Calculated properties

formula	symmetry	case	method	remark	result	observed
RhZn8Si7Sb16	I-4	-	PBEsol	-	total magnetic moment per atom 0.00 μB/atom	-
LiLaPd2	Pmmn, No. 59	(001) slab	r2SCAN	-	electron work function 2.55 eV	-
Sc3Mg4Al	P4mm, No. 99	-	r2SCAN	-	V/N 22.0 A^3/atom	-
fluorite-type PtAl2	Fm-3m	-	r2SCAN	-	mass per unit volume 8.04 g/cm^3; energy relative to competing phases -30 meV/atom; cohesive energy (E_coh) 5.25 eV atom⁻¹; density of states at the Fermi level 0.38 per eV per atom	density 7.963 g/cm³ (X-ray)
Ga2BiTe	P-3m1, No. 164	-	r2SCAN+rVV10	-	total magnetic moment per atom 0.00 μB/atom	-
Y3InO6	Ia-3, No. 206	-	HSE06	-	calculated band-gap energy 4.02 eV	Y1.5In0.5O3 (alloy, Ia-3): band gap 4.7 eV (film, UV-vis transmission)
inverse trirutile V2WO6	-	-	r2SCAN	-	elongation ratio of the Wulff shape 1.52; flatness of the Wulff construction 1; fraction of the Wulff shape covered by the predominant {hkl} family 61 %; average surface energy of the equilibrium crystal shape 1.05 J m-2; energy of formation for a particle 5 nanometres in size -2.446 eV atom⁻¹; {001} Wulff area fraction 4.3 %	-
MgRh2Si	Fm-3m, No. 225	(110) slab	r2SCAN	-	C adsorption energy (r2SCAN) 2.48 eV; CH3 adsorption energy using the regularized-restored SCAN (r²SCAN) functional 0.64 eV; r²SCAN adsorption energy difference ΔE_C − ΔE_CH3 1.84 eV	-
Zr3Ga	P42/n	-	r2SCAN	the magnetic order is undecided	largest site-resolved magnetic moment 0.08 Bohr magnetons; magnetisation μ_0M 0.04 T; magnitude of the spin polarization at the Fermi level 2 %; energy by which FM order is favored over the best competing order 0.0 meV per magnetic atom	-
Ta2V3C4	C2/m	interstitial O	r2SCAN	-	binding energy of a single interstitial O atom 3.28 eV; relaxation volume of one O interstitial 4.2 Å^3; total magnetic moment of the cell with one extra O atom relative to the pristine cell 0.00 Bohr magnetons	-
famatinite-type Cu3SbSe4	-	-	r2SCAN+rVV10, from the elastic constants	-	compressional wave speed in the polycrystal 4.13 km/s; polycrystalline transverse sound velocity 2.00 km/s; Debye temperature θ_D calculated from elastic constants 235 K	longitudinal speed of sound 3 km/s (298 K, ultrasound), transverse speed of sound 1.8 km/s (298 K, ultrasound), Debye temperature 238 K (polycrystal, 96.6% dense, from elastic constants, from sound velocities measured at room temperature)
gamma2-Mn5Al8	-	-	r2SCAN	-	formation energy per atom -0.24 eV atom⁻¹	formation enthalpy -40.8 kcal/mol (298 K)
Hf2Ag	I4/mmm, No. 139	(107) slab	PBEsol	-	electron work function 3.92 eV	-
Ba4Ti3O10	Fmm2, No. 42	-	HSE06	-	calculated smallest direct gap 3.90 eV	-
Y3Zn11	Immm, No. 71	-	r2SCAN	-	bulk elastic modulus 85 GPa	-
BaV2O6	C222	(001) surface	the study of adsorption in HSE06+D4 (starting from r2SCAN's structures)	-	adsorption energy E_ads of OH calculated using HSE06 with the D4 dispersion correction 2.15 eV	-